CdFe₂O₄ spinel ferrite by BEEF-vdW -> spin moment per Fe atom 3.73 Bohr magnetons
kagome Fe₃Sn₂ by vdW-DF2 -> spin moment per Fe atom 2.23 Bohr magnetons; vs measured: ordered moment = 2.1 μB (single crystal, for Fe, 5 K, saturation magnetization per Fe)
andradite (Ca₃Fe₂Si₃O₁₂) by LAK -> spin moment per Fe atom 4.05 Bohr magnetons
terbium iron garnet (Tb₃Fe₅O₁₂) [Ia3̄d] by PBE+D3 (remark: 4f moments left out) -> spin moment per Fe atom 3.52 Bohr magnetons
tetragonal FeTe [P4/nmm] by DFT-r2SCAN -> spin moment per Fe atom 3.09 Bohr magnetons; vs measured: ordered moment = 2 μB (for Fe, approximate, slightly off-stoichiometric)
L12 FePt₃ by PBE0 -> spin moment per Fe atom 3.87 Bohr magnetons, spin moment per Pt atom 0.59 Bohr magnetons; vs measured: ordered moment = 3.3 μB (for Fe)
beta-sodium ferrite by optB86b-vdW -> spin moment per Fe atom 3.21 Bohr magnetons; vs measured: ordered moment = 4.2 μB (β, for Fe, 290 K)
dicalcium ferrite (Ca₂Fe₂O₅) [Pnma] by vdW-DF3-opt2 -> spin moment per Fe atom 3.42 Bohr magnetons; vs measured: ordered moment = 4.5 μB (for Fe, 4.2 K)
cementite (Fe3C) [Pnma] by r2SCAN+D4 -> spin moment per Fe atom 2.44 Bohr magnetons
tetragonal Fe2B [I4/mcm] by MS2 -> spin moment per Fe atom 2.22 Bohr magnetons; vs measured: ordered moment = 1.9 μB (tetragonal CuAl2-type, for Fe)
alpha-iron(III) oxide by AM05 -> spin moment per Fe atom 3.13 Bohr magnetons; vs measured: ordered moment = 5 μB (α, corundum, for Fe)
potassium ferrite (KFeO₂) [Pbca] by DFT-PBEsol -> spin moment per Fe atom 3.09 Bohr magnetons; vs measured: ordered moment = 3.91 μB (for Fe, neutron powder diffraction)